First-principles data

HSE run on half-Heusler PdScSb (F-43m, #216), under biaxial strain of +1.5% in the (001) plane, other dimensions fixed finished: theoretical energy band gap = 0.41 eV [observed: unstrained PdScSb (F-43m): band gap 0.23 eV]
AM05 run on BaSrAg2Sb2 (P-3m1) finished: theoretical energy band gap = 0.00 eV